formula; space group; system; functional; remark; result; lab value
monoclinic CdO6Zn5; No. 8; ε_[100] = -2%, uniaxial; PBE; -; volume 13.0 Å³/atom; -
GaBN2; R3m; -; PET-OMAD-S (machine-learned potential); -; "shear modulus (Hill average) 135.8 GPa; Young's modulus (Hill average) 343.2 GPa; elastic constant C11 383.8 GPa; elastic constant C12 173.8 GPa; elastic constant C13 112.7 GPa; elastic constant C33 644.0 GPa"; -
cubic AuIn2; No. 225; -; r2SCAN; without LO-TO splitting; top optical phonon 120 cm-1; -
orthorhombic ordered In0.75Al0.25Sb; No. 25; -1.5% (100) biaxial strain; PBE0; -; theoretical band gap 1.50 eV; -
trigonal Mo2Nb; No. 164; +3.6% (0001) biaxial strain; PBEsol; -; theoretical band gap 0.00 eV; -
ordered W0.5Mo0.5Se2; -; sheet; GFN1-xTB (tight binding); -; mean in-plane Young's modulus of the sheet 90.09 N/m; -
trigonal AlCHfNb; No. 164; ε_[0001] = +1.5%, uniaxial; TPSS; -; theoretical band gap 0.00 eV; -
cubic AsCs3; No. 225; -; PBE; -; hole mass (harmonic mean over directions) 0.795 m_e; -
trigonal ordered Hf0.5Zr0.5S1.5Se0.5; No. 156; -; r2SCAN+rVV10; -; bulk modulus 38 GPa; -
hexagonal BaO3Ti; No. 194; ε_[1-100] = -2%, uniaxial; rigid-ion Morse (force field); -; lowest optical phonon at the zone centre (negative if imaginary) 68.62 cm⁻¹; -
tetragonal ordered Cs0.5Rb0.5PbI3; No. 123; at 6 GPa; RPBE; -; theoretical band gap 0.57 eV; -
tetragonal AgAl3; No. 123; -; LDA; doubtful; mean Fermi velocity 9.710 10⁵ m/s; -
hexagonal FeSe; No. 194; ε_[1-100] = -1.5%, uniaxial; PBEsol; -; "lattice constant a 3.693 Å; lattice constant c 4.918 Å; density 7.624 g/cm³; mean distance to the nearest neighbour 2.458 Å; shortest distance from Fe to its first shell of neighbours 2.458 Å; longest distance from Fe to its first shell of neighbours 2.479 Å"; "unstrained FeSe (NiAs type, P63/mmc): a = 3.62, c = 5.92 Å (298 K); unstrained FeSe (hexagonal, P63/mmc): density = 6.7 g/cm³ (298 K)"
ZrNiAl-type AlPdY; -; -3% (11-20) biaxial strain; PBE; -; "density of states within about 0.2 eV of the Fermi level 0.696 states/eV per atom; energy relative to the unstrained cell 15.60 meV/atom; mean in-plane stress, positive in tension -4.199 GPa"; -
tetragonal ordered Ge0.5Si0.5O2; No. 82; (110) biaxial strain, ε∥ = +2.4%, ε⊥ = 0; PBE; doubtful; hole mass (harmonic mean over directions) 4.149 m_e; -
trigonal MnPdTe2; No. 164; ε_[0001] = -0.5%, uniaxial; LDA; -; net moment 0.86 μB/atom; -
tetragonal ordered GaP0.5As0.5; No. 115; -; PET-MAD-S 1.6 (machine-learned potential); -; bulk modulus 70 GPa; -
monoclinic GeNa2PbS4; No. 12; -; LDA; -; density of states within about 0.2 eV of the Fermi level 0.253 states/eV per atom; -
rhombohedral CdCuO6Zn4; No. 146; -; CHGNet 0.3.0 (machine-learned potential); -; "elastic constant C44 19.22 GPa; Poisson's ratio (Hill average) 0.394; longitudinal speed of sound in a polycrystal 4.931 km/s; transverse speed of sound in a polycrystal 2.059 km/s; elastic Debye temperature 294.6 K"; -
tetragonal CGeSi2; No. 115; (001) biaxial strain, ε∥ = +2%, ε⊥ = 0; LDA; -; "density of states within about 0.2 eV of the Fermi level 0.166 states/eV per atom; energy relative to the unstrained cell 9.703 meV/atom; mean in-plane stress, positive in tension 4.967 GPa"; -
trigonal AuCo3In4; No. 156; -; PBEsol; -; volume 17.5 Å³/atom; -
rutile O2V; -; -; SevenNet-0 (machine-learned potential); -; lowest optical phonon at the zone centre (negative if imaginary) 15.37 cm⁻¹; -
Sb2Te3; Pnma; -; SevenNet-l3i5+D3(BJ) (machine-learned potential); without LO-TO splitting; top optical phonon 152 cm-1; Sb2Te3 (R-3m): highest zone-centre phonon = 166.4 cm⁻¹ (Raman)
triclinic AlGa4In2ScSe12; No. 1; -; HSEsol; -; theoretical smallest direct gap 1.466 eV; -
rhombohedral AuCuO2; No. 166; at 4 GPa; PBE; -; "lattice constant a 3.006 Å; lattice constant c 18.24 Å; density 10.21 g/cm³; mean distance to the nearest neighbour 2.015 Å; shortest distance from O to its first shell of neighbours 2.015 Å; longest distance from O to its first shell of neighbours 2.016 Å"; -
HfSn2TiO8; C2/m; -; PBEsol; -; energy of formation -2.57 eV/atom; -
orthorhombic O9Pb2SrZr3; No. 38; -; MACE-MPA-0 (machine-learned potential); without LO-TO splitting; top optical phonon 757 cm-1; -
FeCo6Pt7; P4/mmm; -1% biaxial strain in the (001) plane; PBE; -; "lattice constant a 2.673 Å; lattice constant c 26.42 Å; density 15.61 g/cm³; mean distance to the nearest neighbour 2.667 Å; shortest distance from Fe to its first shell of neighbours 2.673 Å; longest distance from Fe to its first shell of neighbours 2.699 Å"; -
In2CoSn; P3m1; -; PBE; -; "density of states within about 0.2 eV of the Fermi level 0.778 states/eV per atom; spin polarisation near the Fermi level -23.23 %; largest spin moment on one atom 0.839 μB"; -
monoclinic Co2CuRu; No. 8; +3% (100) biaxial strain; PBE; -; "lattice constant a 8.451 Å; lattice constant b 2.625 Å; lattice constant c 4.602 Å; density 9.368 g/cm³; mean distance to the nearest neighbour 2.520 Å; shortest distance from Cu to its first shell of neighbours 2.555 Å"; -
tetragonal La2O6ScTi; No. 123; -; PBE; doubtful; net moment 0.05 μB/atom; -
monoclinic ordered W0.75Mo0.25S2; No. 6; -; PBE+D3(BJ); -; density of states within about 0.4 eV of the Fermi level 0.304 states/eV per atom; -